| crystal | space group | case | method | remark | result | measured |
|---|---|---|---|---|---|---|
| rubidium molybdenum tungsten chloride (Rb2MoWCl12) | R-3m | - | r²SCAN | - | total magnetic moment per atom 0.1 μ_B/atom | - |
| cesium manganese oxide (CsMnO2) | Fd-3m | - | GGA-PBEsol | - | formation energy per atom -1.6 eV per atom | - |
| TiNBr (titanium nitride bromide) | R-3m | +1.5% (0001) biaxial strain, out-of-plane dimension fixed | DFT-LDA | - | directional harmonic mean hole mass ⟨1/mh*⟩⁻¹ 1.171 m_e; strain-induced change in total energy 5.599 meV per atom; average in-plane normal stress (+ tensile, − compressive) 3.665 GPa | - |
| CaNi2GeSi | P4/nmm | - | MACE-MPA-0 (machine-learned potential) | - | arithmetic mean of the Voigt and Reuss shear moduli 42.72 GPa; E_VRH 112.2 GPa; elastic stiffness coefficient c11 169.6 GPa; elastic stiffness coefficient c12 47.93 GPa; elastic stiffness coefficient c13 81.14 GPa; elastic stiffness coefficient c33 142.9 GPa | - |
| C4H4TlI3N2 | P-1 | - | r2SCAN+D3(BJ) | doubtful | electron band mass 1.99 m_e | - |
| SrCu3Ge4O12 | Im-3 | - | MACE-MPA-0 (machine-learned potential) | - | volume 10 Å3/atom | - |
| Ti4Si3Ge | P2/m | [100] axis strained by +4.5%, remaining dimensions unchanged | WC | - | near-Fermi-level density of states (DOS, window half-width ≈ 0.2 eV) 0.626 states/eV per atom; strain-induced change in total energy 14.92 meV per atom; stress along the uniaxial loading direction (positive for tension) 6.446 GPa | - |
| AgCu2Sn4 intermetallic | R-3m | - | HSE | - | near-Fermi-level density of states (DOS, window half-width ≈ 0.2 eV) 0.333 states/eV per atom | - |
| wolframite nickel tungstate | - | spin spiral, turn angle 90° | PBEsol+U | - | largest single-site spin moment (m_max) 1.799 Bohr magnetons; energy relative to the FM-initialized state -2.952 meV per Ni atom | NiWO4 (P2/c): ordered moment 2.25 μB (for Ni, by neutron diffraction, on a single crystal) |
| AuAg intermetallic | P21/m | at the lattice parameters of AuIn | BLYP | doubtful | average band velocity magnitude at EF 10.53 10⁵ m/s | - |
| IrPt5 intermetallic | C2/m | at 4 GPa | DFT-LDA | - | near-Fermi-level density of states (DOS, window half-width ≈ 0.2 eV) 1.573 states/eV per atom | - |
| Ti3Si5Ge | C2 | - | r²SCAN | - | shortest Si nearest-neighbour distance 2.538 Å; maximum first-shell Si–neighbour separation r_max 2.801 Å | - |
| Au4AlGa | Pmc21 | - | vdW-DF2 | doubtful: it includes the strain energy of another functional's geometry | formation energy per atom 0.0 eV per atom | - |
| platinum copper fluoride (PtCuF4) | Immm | under uniaxial strain of +3% in the [100] direction | r2SCAN-L | - | total magnetic moment per atom 0.1 μ_B/atom | - |
| C4H12Cl2CoN20 | P4nc | at 4 GPa | r²SCAN | - | frequency of the lowest Γ-point optical mode (negative values denote imaginary frequencies) 64.16 cm⁻¹ | - |
| C3H3IN2O3 | P21/m | - | rVV10 | doubtful | electron band mass 6.20 m_e | - |
| ZnSiSe | P3m1 | on the lattice of ZnGeSe | HSE | - | near-Fermi-level density of states (DOS, window half-width ≈ 0.2 eV) 0.310 states/eV per atom; average band velocity magnitude at EF 7.957 10⁵ m/s | - |
| hexagonal InGaO3 | P63/mmc | - | r²SCAN | - | volume 12 Å3/atom | volume 11.42 Å³/atom (diffraction) |
| strontium calcium iron nitride (SrCaFeN2) | C2/m | under uniaxial strain of -0.75% in the [100] direction | HSE | - | volume 18 Å3/atom | - |
| CsO2I | C2/c | - | MACE-MPA-0 (machine-learned potential) | - | arithmetic mean of the Voigt and Reuss shear moduli 9.36 GPa; E_VRH 23.54 GPa; VRH Poisson's ratio 0.257; longitudinal wave velocity of the polycrystalline aggregate 2.449 km/s; transverse acoustic velocity vT in polycrystalline form 1.401 km/s; Debye temperature ΘD from the average sound velocity 157.7 K | - |
| Sb7PS12 | Pm | - | B3LYP | - | calculated bandgap 2.0 eV | - |
| rubidium praseodymium telluride (RbPrTe2) | R-3m | - | GGA-PBEsol | - | volume 38 Å3/atom | - |
| NbSn2S4Se2 | P3m1 | - | rev-vdW-DF2 | - | near-Fermi-level density of states (DOS, window half-width ≈ 0.2 eV) 0.394 states/eV per atom | - |
| Ti2Sn intermetallic | P63/mmc | under uniaxial strain of +1.5% in the [11-20] direction | r²SCAN | - | lattice constant a 4.725 Å; cell parameter along the c axis 5.614 Å; D_calc 6.492 g/cm3; average nearest-neighbor distance ⟨dNN⟩ 2.758 Å; shortest Sn nearest-neighbour distance 2.733 Å; maximum first-shell Sn–neighbour separation r_max 3.095 Å | unstrained Ti2Sn (hP6, P63/mmc): a = 4.65 Å |